* ordered CoNiGe0.5Si1.5 (space group Pm, no. 6), +1% [001] uniaxial strain: PBEsol volume per atom 11.9 Å^3/atom
* cubic barium zirconate, -0.8% [110] uniaxial strain: rigid-ion Morse (force field) volume per atom 14.7 Å^3/atom [expt.: unstrained BaZrO3 (Pm-3m): volume 14.73 Å³/atom (diffraction)]
* FeNiSi2O6 (space group R-3, no. 148), biaxially strained by +1% in the (0001) plane: MACE-MPA-0 (machine-learned potential) volume per atom 11.2 Å^3/atom
* MnFeNi (space group Cm, no. 8), +0.75% [010] uniaxial strain: PBE volume per atom 11.1 Å^3/atom
* WNbS3Se (space group P3m1, no. 156): PBE+D3(BJ) volume per atom 18.6 Å^3/atom
* ordered Sn0.5Ge0.5C (space group Cm, no. 8), biaxially strained by +1% in the (001) plane: PET-MAD-S 1.6 (machine-learned potential) volume per atom 14.1 Å^3/atom
* ordered FeZn2Ge0.5Si0.5 (space group P-3m1, no. 164): PBE volume per atom 14.7 Å^3/atom
* HoAgS2 (space group I41/amd, no. 141): MACE-MPA-0 (machine-learned potential) volume per atom 22.1 Å^3/atom [expt.: HoAgS2 (P21): volume 21.78 Å³/atom (diffraction)]
* Ge2AsScO5 (space group P3m1, no. 156): rev-vdW-DF2 volume per atom 14.6 Å^3/atom
* rock-salt scandium antimonide (space group Fm-3m, no. 225): SevenNet-l3i5 (machine-learned potential) volume per atom 25.6 Å^3/atom [expt.: volume 25.14 Å³/atom (diffraction)]
* TiSn3Se8 (space group C2/m, no. 12), biaxially strained by +2% in the (100) plane: PBE+D3(BJ) volume per atom 24.7 Å^3/atom
* silver aluminate (space group R3m, no. 160), P = 3 GPa: PET-OMat-S (machine-learned potential) volume per atom 10.9 Å^3/atom [expt.: AgAlO2 (P63/mmc) at ambient pressure: volume 11.09 Å³/atom (diffraction)]
* Tl2Ag2SnS4 (space group Ibam, no. 72): PBEsol volume per atom 23.9 Å^3/atom
* GeSiO4 (space group P312): MACE-MPA-0+D3(BJ) (machine-learned potential) volume per atom 16.7 Å^3/atom
* CdHgSSe (space group P3m1): PET-OMat-S (machine-learned potential) volume per atom 28.4 Å^3/atom
* InAlO3 (space group P63/mmc, no. 194): LDA volume per atom 10.7 Å^3/atom
* wurtzite silicon carbide, wurtzite-type initial configuration: MEAM (force field) volume per atom 10.3 Å^3/atom [expt.: volume 10.34 Å³/atom (diffraction)]
* YLuO3 (space group R32): vdW-DF-cx volume per atom 14.0 Å^3/atom
* TiSiN2O (space group Cc): LDA volume per atom 13.9 Å^3/atom
* K2AgSbS4 (space group Fddd, no. 70): r2SCAN volume per atom 29.0 Å^3/atom [expt.: K2AgSbS4 (Pnn2): volume 27.04 Å³/atom (diffraction)]
* Nb2CSi (space group R-3m): SevenNet-0 (machine-learned potential) volume per atom 14.3 Å^3/atom
* Cd4Se2STe (space group Pmm2), -1.5% uniaxial strain along [100]: r2SCAN volume per atom 29.3 Å^3/atom
* Cs2HgTe (space group Fm-3m): PBE+D3(BJ) volume per atom 43.9 Å^3/atom
* platinum disulfide (space group P-3m1, no. 164): PBE+D3(BJ) volume per atom 17.3 Å^3/atom [expt.: volume 18.26 Å³/atom (diffraction)]
* As8Te9 (space group R-3m, no. 166), biaxially strained by -1% in the (0001) plane: PBE+D3(BJ) volume per atom 25.9 Å^3/atom
* C49 hafnium digermanide, biaxially strained by +1% in the (001) plane: r2SCAN volume per atom 18.0 Å^3/atom [expt.: unstrained HfGe2 (Cmcm): volume 18.03 Å³/atom (diffraction)]
* In3P2Sb (space group P3m1, no. 156), biaxially strained by +2% in the (0001) plane: PBE volume per atom 30.6 Å^3/atom
* Mn6PtAl2 (space group P-62m, no. 189), P = 5 GPa: SCAN (remark: doubtful) volume per atom 11.4 Å^3/atom
* LaRuFe2O6 (space group R3, no. 146): SevenNet-l3i5 (machine-learned potential) volume per atom 12.1 Å^3/atom
* ScTiN2 (space group R-3m, no. 166): PBEsol volume per atom 10.1 Å^3/atom
* Ba2SnTiO6 (space group Amm2, no. 38): revPBE volume per atom 14.6 Å^3/atom
* Ta3PtSi4 (space group Pm), +1% biaxial strain in the (001) plane: MACE-MPA-0 (machine-learned potential) (remark: doubtful: it relaxed to a cell whose proportions differ from the given one's by over 8%) volume per atom 15.3 Å^3/atom